Computed values

LaIr2 in Fd-3m by rev-vdW-DF2 -> volume 19.0 Å³/atom; vs lab value: volume = 18.92 Å³/atom (diffraction)
Rb5Li6B11O22 in C2 by vdW-DF-cx -> volume 12.5 Å³/atom; vs lab value: volume = 12.34 Å³/atom (153 K, diffraction)
CsCl-type TlBr in Pm-3m by PET-OMATPES (a learned potential that was trained on r2SCAN), at its own relaxed structure and not DFT's -> volume 31.9 Å³/atom; vs lab value: volume = 31.52 Å³/atom (diffraction)
Fe2P-type Pt2Ge in P-62m by MS2 -> volume 15.1 Å³/atom
Mn5Si3O12 in Ia-3d by revPBE+D3 (remark: D3 may have made this false) -> volume 10.4 Å³/atom; vs lab value: volume = 10.40 Å³/atom (diffraction)
filled skutterudite LaOs4Sb12 by PBE -> volume 24.6 Å³/atom
half-Heusler ZrCoSb in F-43m by r2SCANh -> volume 18.4 Å³/atom
ZrB12 in Fm-3m by RPBE -> volume 7.9 Å³/atom; vs lab value: volume = 7.81 Å³/atom (140 K, diffraction)
Pd2Si in P-62m by revTPSS -> volume 13.8 Å³/atom; vs lab value: volume = 13.94 Å³/atom (diffraction)
Na3MoO4Cl in P4/nmm by r2SCAN -> volume 16.4 Å³/atom; vs lab value: volume = 16.66 Å³/atom (296 K, diffraction)
RuGa2 in Fddd by PBEsol -> volume 13.9 Å³/atom
hexagonal Laves phase GdRu2 by LDA -> volume 16.9 Å³/atom